Simulation summary

[PET-MAD-S 1.6 (machine-learned potential)] cubic double perovskite TaYBa2O6: Voigt–Reuss–Hill shear modulus = 82.85 GPa, Young's modulus E in the Hill approximation = 207.5 GPa, elastic stiffness c11 = 288.4 GPa, elastic stiffness c12 = 65.21 GPa, elastic stiffness c44 = 67.77 GPa, ν_VRH = 0.252
[Tersoff (force field)] C (space group R-3, No. 148): Voigt–Reuss–Hill shear modulus = 345.4 GPa, Young's modulus E in the Hill approximation = 813.0 GPa, elastic stiffness c11 = 807.0 GPa, elastic stiffness c12 = 123.6 GPa, elastic stiffness c13 = 97.90 GPa, elastic stiffness c33 = 1720 GPa; vs experimental value: C (Fd-3m): shear modulus 535.7 GPa (295 K, Voigt-Reuss-Hill average of measured elastic constants); C (diamond, Fd-3m): Young's modulus 1000 GPa (298 K)
[EAM (force field)] Fe3Pd4Pt (space group I4/mmm): Voigt–Reuss–Hill shear modulus = 61.56 GPa, Young's modulus E in the Hill approximation = 166.2 GPa, elastic stiffness c11 = 237.3 GPa, elastic stiffness c12 = 163.2 GPa, elastic stiffness c13 = 160.5 GPa, elastic stiffness c33 = 218.8 GPa
[MACE-MPA-0 (machine-learned potential)] Al4PtCoRh2 (space group Cmmm, No. 65): Voigt–Reuss–Hill shear modulus = 76.02 GPa, Young's modulus E in the Hill approximation = 201.9 GPa, ν_VRH = 0.328, longitudinal wave velocity of the polycrystalline aggregate = 5.794 km/s, transverse sound velocity vt of the polycrystalline aggregate = 2.932 km/s, Debye temperature ΘD from the average sound velocity = 412.7 K
[PBE] InScN2 (space group P3m1, No. 156): Voigt–Reuss–Hill shear modulus = 47.91 GPa, Young's modulus E in the Hill approximation = 128.0 GPa, elastic stiffness c11 = 211.4 GPa, elastic stiffness c12 = 109.9 GPa, elastic stiffness c13 = 93.93 GPa
[PBEsol] WSi2O6 (space group C222, No. 21): Voigt–Reuss–Hill shear modulus = 17.88 GPa, Young's modulus E in the Hill approximation = 49.82 GPa, ν_VRH = 0.393, longitudinal wave velocity of the polycrystalline aggregate = 4.995 km/s, transverse sound velocity vt of the polycrystalline aggregate = 2.098 km/s
[r²SCAN] SiGe (space group Pm, No. 6): Voigt–Reuss–Hill shear modulus = 62.64 GPa, Young's modulus E in the Hill approximation = 151.2 GPa, ν_VRH = 0.207, Vickers hardness predicted by an empirical model = 9.458 GPa, longitudinal wave velocity of the polycrystalline aggregate = 6.588 km/s
[PBE] wurtzite InAs (space group P63mc, No. 186): Voigt–Reuss–Hill shear modulus = 24.13 GPa, Young's modulus E in the Hill approximation = 62.06 GPa, total energy per atom referenced to the zinc-blende (B3) structure = 9.18 meV atom⁻¹, ν_VRH = 0.286, Vickers hardness predicted by an empirical model = 3.644 GPa, longitudinal wave velocity of the polycrystalline aggregate = 3.891 km/s; vs experimental value: InAs (F-43m): shear modulus 28 GPa, Young's modulus 74 GPa, Poisson's ratio 0.282 (isotropic average of measured elastic constants), Knoop hardness 3.8 GPa, longitudinal speed of sound 4.2 km/s
[PBEsol] BaSrCdAs2 (space group P3m1): Voigt–Reuss–Hill shear modulus = 18.83 GPa, Young's modulus E in the Hill approximation = 49.14 GPa, elastic stiffness c11 = 72.11 GPa, elastic stiffness c12 = 35.62 GPa, elastic stiffness c13 = 29.21 GPa, elastic stiffness c33 = 52.10 GPa
[MACE-MPA-0 (machine-learned potential)] Ba2ZrHfO6 (space group Fm-3m): Voigt–Reuss–Hill shear modulus = 91.04 GPa, Young's modulus E in the Hill approximation = 228.2 GPa, elastic stiffness c11 = 294.0 GPa, elastic stiffness c12 = 84.54 GPa, elastic stiffness c44 = 82.91 GPa, ν_VRH = 0.254
[SevenNet-l3i5 (machine-learned potential)] ZnHgAsBr (space group P3m1): Voigt–Reuss–Hill shear modulus = 7.79 GPa, Young's modulus E in the Hill approximation = 20.12 GPa, elastic stiffness c11 = 48.04 GPa, elastic stiffness c12 = 21.04 GPa, elastic stiffness c13 = 7.70 GPa, elastic stiffness c33 = 12.76 GPa
[MACE-MPA-0 (machine-learned potential)] SnSiO4 (space group P2, No. 3): Voigt–Reuss–Hill shear modulus = 19.11 GPa, Young's modulus E in the Hill approximation = 48.44 GPa
[PBEsol] Ga2NP (space group P3m1, No. 156): Voigt–Reuss–Hill shear modulus = 56.53 GPa, Young's modulus E in the Hill approximation = 145.1 GPa, elastic stiffness c11 = 179.4 GPa, elastic stiffness c12 = 80.17 GPa, elastic stiffness c13 = 59.62 GPa, elastic stiffness c33 = 253.9 GPa
[PET-OMAD-S (machine-learned potential)] Zr2MoC2N (space group P3m1, No. 156): Voigt–Reuss–Hill shear modulus = 147.5 GPa, Young's modulus E in the Hill approximation = 371.1 GPa, elastic stiffness c11 = 442.1 GPa, elastic stiffness c12 = 153.8 GPa, elastic stiffness c13 = 175.3 GPa, elastic stiffness c33 = 410.6 GPa
[MACE-MPA-0 (machine-learned potential)] Pd3ZrSi2Ge2 (space group Pm, No. 6): Voigt–Reuss–Hill shear modulus = 28.54 GPa, Young's modulus E in the Hill approximation = 78.45 GPa, ν_VRH = 0.374, longitudinal wave velocity of the polycrystalline aggregate = 4.328 km/s, transverse sound velocity vt of the polycrystalline aggregate = 1.940 km/s, Debye temperature ΘD from the average sound velocity = 254.6 K
[PBE] Ga2AlNAs2 (space group Pm): Voigt–Reuss–Hill shear modulus = 45.70 GPa, Young's modulus E in the Hill approximation = 115.2 GPa, ν_VRH = 0.260, Vickers hardness predicted by an empirical model = 6.901 GPa, longitudinal wave velocity of the polycrystalline aggregate = 5.382 km/s, transverse sound velocity vt of the polycrystalline aggregate = 3.066 km/s
[GFN1-xTB (tight binding)] face-centered cubic Ti: Voigt–Reuss–Hill shear modulus = 61.62 GPa, Young's modulus E in the Hill approximation = 163.0 GPa, elastic stiffness c11 = 222.3 GPa, elastic stiffness c12 = 118.4 GPa, elastic stiffness c44 = 69.03 GPa, ν_VRH = 0.323; vs experimental value: Ti (P63/mmc): shear modulus 43.8 GPa (293 K), Young's modulus 115.7 GPa (isotropic); Ti (hcp, P63/mmc): Poisson's ratio 0.34
[PBEsol] GeSi2N4 (space group Pm, No. 6): Voigt–Reuss–Hill shear modulus = 102.9 GPa, Young's modulus E in the Hill approximation = 267.2 GPa, ν_VRH = 0.299, Vickers hardness predicted by an empirical model = 15.54 GPa, longitudinal wave velocity of the polycrystalline aggregate = 9.512 km/s
[PET-OMat-S (machine-learned potential)] Hf3WO8 (space group Amm2): Voigt–Reuss–Hill shear modulus = 101.4 GPa, Young's modulus E in the Hill approximation = 256.0 GPa, ν_VRH = 0.262, longitudinal wave velocity of the polycrystalline aggregate = 5.435 km/s, transverse sound velocity vt of the polycrystalline aggregate = 3.086 km/s, Debye temperature ΘD from the average sound velocity = 459.1 K
[GFN1-xTB (tight binding)] B1 SiC: Voigt–Reuss–Hill shear modulus = 203.2 GPa, Young's modulus E in the Hill approximation = 475.1 GPa, elastic stiffness c11 = 448.3 GPa, elastic stiffness c12 = 135.0 GPa, elastic stiffness c44 = 241.8 GPa, ν_VRH = 0.169; vs experimental value: SiC (6H, P63mc): Poisson's ratio 0.17; SiC (phase not stated): shear modulus 187 GPa (ceramic); SiC (α, P63mc): Young's modulus 410 GPa (ceramic of density 3.10 g/cm3)
[PET-OMAD-S (machine-learned potential)] Ta2NbSi3C6 (space group P3m1): Voigt–Reuss–Hill shear modulus = 81.87 GPa, Young's modulus E in the Hill approximation = 216.5 GPa, elastic stiffness c11 = 347.4 GPa, elastic stiffness c12 = 113.5 GPa, elastic stiffness c13 = 135.8 GPa, elastic stiffness c33 = 360.6 GPa
[SevenNet-0 (machine-learned potential)] Ni4PtCo4Fe3 (space group Pmm2, No. 25): Voigt–Reuss–Hill shear modulus = 50.29 GPa, Young's modulus E in the Hill approximation = 136.8 GPa, ν_VRH = 0.360, longitudinal wave velocity of the polycrystalline aggregate = 4.761 km/s, transverse sound velocity vt of the polycrystalline aggregate = 2.229 km/s, Debye temperature ΘD from the average sound velocity = 332.1 K
[PBEsol] HgZn3STe3 (space group Pmm2, No. 25): Voigt–Reuss–Hill shear modulus = 22.16 GPa, Young's modulus E in the Hill approximation = 58.28 GPa
[MACE-MPA-0 (machine-learned potential)] Mn6GaSn (space group P-6m2): Voigt–Reuss–Hill shear modulus = 52.60 GPa, Young's modulus E in the Hill approximation = 126.5 GPa, elastic stiffness c11 = 165.6 GPa, elastic stiffness c12 = 62.02 GPa, elastic stiffness c13 = 13.91 GPa, elastic stiffness c33 = 139.1 GPa